Calculations on defect chalcopyrite ZnIn₂Te₄ with HSEsol yield a calculated smallest direct band-gap energy E_g,dir of 1.71 eV, a ρ of 5.82 g/cm3 and a decomposition energy ΔE_d (compound minus competing phases) of -17 meV atom⁻¹. When it is measured, the smallest direct gap is 1.87 eV (reflectivity) and the density is 5.83 g/cm³ (defect chalcopyrite).
Calculations on CaVO₃ (C2/c) with r2SCAN+U yield a maximum on-site magnetic moment of 0.75 μ_B, a spontaneous magnetization of 0.00 T and a lowest energy among non-FM spin configurations, referenced to FM of -12 meV per magnetic atom.
Calculations on TaV₃B₈ (P6/mmm) with r2SCAN meta-GGA yield a ρ of 7.18 g/cm3, a decomposition energy ΔE_d (compound minus competing phases) of 20 meV atom⁻¹, a cohesive energy of 6.71 eV/atom and a density of states at the Fermi energy of 0.38 per eV per atom.
Calculations on CsRuO4 (Pnma) with r2SCAN meta-GGA yield a net spin moment of 0.00 Bohr magnetons per atom.
Calculations on MoMn₃B₄ (Pmm2) with r2SCAN meta-GGA yield a maximum on-site magnetic moment of 2.54 μ_B, a spontaneous magnetization of 1.13 T, an absolute value of the spin polarization at E_F of 7 % and a lowest energy among non-FM spin configurations, referenced to FM of 8 meV per magnetic atom.
Calculations on NbNiP (Pnma) with r2SCAN meta-GGA yield a V/N of 12.9 Å3/atom.
Calculations on CaTl₂As₂ (R3̄m) with r2SCAN+rVV10 yield a V/N of 28.0 Å3/atom.
With r2SCAN+rVV10, we obtain for B₂O₃ (P2₁) a V/N of 8.9 Å3/atom. Experimentally, B2O3 (P3121) has a volume of 9.05 Å³/atom (diffraction).
Calculations on PbCdF6 (R-3) with r2SCAN+rVV10 yield a ΔH_f of -2.27 eV/atom.
Calculations on Na6Ru3O10 (P1) with r2SCAN meta-GGA yield a net spin moment of 0.00 Bohr magnetons per atom.
With r2SCAN meta-GGA, we obtain for CaMnSn (P6̄2m) a V/N of 24.5 Å3/atom. Experiment gives CaMnSn (P4/nmm) a volume of 25.13 Å³/atom (diffraction).
Calculations on WB₆ (Pm3̄m) with r2SCAN meta-GGA yield a ΔH_f of 0.83 eV/atom.